First-principles data

## tetragonal barium titanate (P4mm, #99), +1.6% uniaxial strain along [001]
PBEsol results
remark: doubtful
mean electron mass: 0.65 m_e
experiment: BaTiO3 (P4mm): electron mass 6.5 m_e (n-type)

## cubic cobalt disulfide (CoS2) (Pa-3, #205), no spin
PBE results
theoretical band gap: 0.00 eV
experiment: CoS2 (Pa-3): band gap 0 eV (a metal, no gap)

## orthorhombic Ni2GeSi (Pmm2, #25)
PET-OMat-S (machine-learned potential) results
volume: 13.7 Å³/atom

## orthorhombic SbBN2 (Amm2, #38)
HSE03 results
theoretical band gap: 0.00 eV